First-principles data

We ran PET-OMAD-S (machine-learned potential) on Al1 P2 Sc1 [R-3m, #166] and found that its bulk modulus is 104 GPa. When Ag2 La1 Na1 Zn2 [Cm, #8] (uniaxial strain ∥ [010]: -0.8%) is calculated with DFT (PBEsol), the longest distance from La to its first shell of neighbours is 3.772 Å and the mean transverse strain is 0.281 %. When Cs2SiF6 (cesium silicofluoride) [Fm-3m, #225] (uniaxial [111] strain of +2%, laterally clamped) is calculated with r²SCAN+D3(BJ), the energy relative to the unstrained cell is 0.716 meV/atom and the uniaxial stress, positive in tension is 0.589 GPa. We ran PET-OMat-S (machine-learned potential) on Ca4 Hf1 N4 [P-1, #2] (ε_biax = +2% in the (100) plane) and found that its volume is 17.5 Å³ per atom. We ran DFT (PBE) on Nb1 Ta1 W2 [P2/m, #10] (ε_biax = +1% in the (001) plane) and found that its density of states within about 0.2 eV of the Fermi level is 0.687 states/eV per atom. We ran rigid-ion Morse (force field) on Sr3Ti2SnO9 [P4/mmm] (+3% biaxial strain in the (001) plane) and found that its volume is 13.0 Å³ per atom. We ran PET-OMAD-S (machine-learned potential) on Ta2O5 (ditantalum pentoxide) [Cmmm, #65] (ε_biax = -0.8% in the (001) plane) (remark: without LO-TO splitting) and found that its highest zone-center phonon is 863 cm⁻¹. When LiGa (Fd-3m) is measured, the volume is 14.67 Å³/atom (diffraction). We ran DFT (PBEsol) on NaTl-type LiGa and found that its volume is 14.5 Å³ per atom. When ZrTiV2Co4Si4 [Pm] (+1% biaxial strain in the (001) plane) is calculated with DFT (PBE), the density of states within about 0.4 eV of the Fermi level is 0.830 states/eV per atom, the energy relative to the unstrained cell is 2.560 meV/atom and the mean in-plane stress, positive in tension is 3.168 GPa. When Co5Pd3 [C2/m] (-1.5% uniaxial strain along [010]) is calculated with DFT (PBEsol), the lattice constant a is 8.512 Å, the lattice constant b is 2.565 Å, the lattice constant c is 9.000 Å, the density is 10.55 g/cm³, the mean distance to the nearest neighbour is 2.505 Å and the shortest distance from Pd to its first shell of neighbours is 2.511 Å. When SrLaGaO4 (strontium lanthanum gallate) [I4mm, #107] (ε_biax = +0.5% in the (110) plane) is calculated with DFT (PBEsol), the electron effective mass is 0.65 electron masses. We ran MACE-MPA-0 (machine-learned potential) on Ca1 In2 O6 Zr1 [R32, #155] and found that its formation energy is -2.31 eV per atom. We ran DFT (PBEsol) on Fe2 Pd1 Ru1 [P4/mmm, #123] (ε_biax = -1.5% in the (100) plane) (remark: not the ground state) and found that its volume is 12.9 Å³ per atom. We ran r²SCAN+D3(BJ) on Mo2 S8 Ta1 W1 [Imm2, #44] (ε_biax = +1.2% in the (010) plane) and found that its lattice constant a is 3.249 Å, its lattice constant b is 24.40 Å, its lattice constant c is 5.633 Å, its density is 6.048 g/cm³, its mean distance to the nearest neighbour is 2.419 Å and its shortest distance from Ta to its first shell of neighbours is 2.440 Å. When hexagonal diyttrium dioxide sulfide ((11-20)-plane biaxial strain: +2%, cell clamped out of plane) is calculated with DFT (PBEsol), the hole mass (harmonic mean over directions) is 0.919 m_e. We ran DFT (PBE) on N3 Sc2 Y1 [P-3m1, #164] (uniaxial strain ∥ [0001]: +2%) (remark: without LO-TO splitting) and found that its highest zone-center phonon is 592 cm⁻¹.